DFT results

When a two-dimensional structure of AsSbSeTe2 is calculated with GGA-PBE, the mean nearest-neighbour distance is 2.845 Å, the thickness t measured between outermost atomic centres is 7.312 Å, the cell length a is 4.109 Å, the length of lattice vector b is 7.141 Å and the average nearest-neighbor distance at the 6-coordinate As site is 2.888 Å. When the magnesium titanium oxide MgTiO3 in P4mm is calculated with optB88-vdW (remark: doubtful), the CBM effective mass is 1.00 m0. We ran GGA-PBE on intermetallic Sr4Bi3 in I-43d and found that its cell length a is 10.22 Å, its volumetric mass density is 6.079 g/cc and its mean nearest-neighbour distance is 3.421 Å. In the lab, it shows a = 10.101 Å (single crystal, single-crystal X-ray diffraction). When CuPt-ordered Ga2PAs in R3m is calculated with rev-vdW-DF2 (remark: doubtful: it includes the strain energy of another functional's geometry), the energy per atom referenced to the P-4m2 atomic arrangement is 2.470 meV per atom. We ran r²SCAN on SnSi3O8 in Immm and found that its CBM effective mass is 0.36 m0. When the manganese iron germanide MnFe2Ge in R-3m (-1.5% (0001) biaxial strain) is calculated with SevenNet-0 (machine-learned potential), the ΔE vs. the undeformed cell is 6.492 meV per atom and the ⟨σ∥⟩ (tension positive) is -6.140 GPa. When Cd2SSe in Amm2 is calculated with LDA (remark: doubtful), the density of states within about 0.2 eV of the Fermi energy is 0.068 states/eV per atom. When CdHgSSe in R3m is calculated with PET-OMAD-S (machine-learned potential) (remark: without LO-TO splitting), the ω_max(Γ) is 256 cm^-1. We ran LDA on intermetallic Ag3Zn in R-3m and found that its density of states within about 0.2 eV of the Fermi energy is 0.251 states/eV per atom and its avg. Fermi velocity vF is 12.00 10⁵ m/s. We ran PBE+D3(BJ) on the indium aluminum selenide InAlSe2 in Cm (uniaxial strain ε = -1% along [100]) and found that its computed smallest direct gap is 1.338 eV. When Zn2SeTe in P3m1 is calculated with GGA-PBEsol, the hole effective mass (harmonic mean over directions) is 0.241 m0, the polycrystalline shear modulus in the Voigt-Reuss-Hill approximation is 22.83 GPa, the VRH Young's modulus is 61.10 GPa, the C11 is 95.24 GPa and the C12 is 50.14 GPa. We ran revTPSS on BaNbPt4 in F-43m and found that its density of states within about 0.2 eV of the Fermi energy is 1.162 states/eV per atom.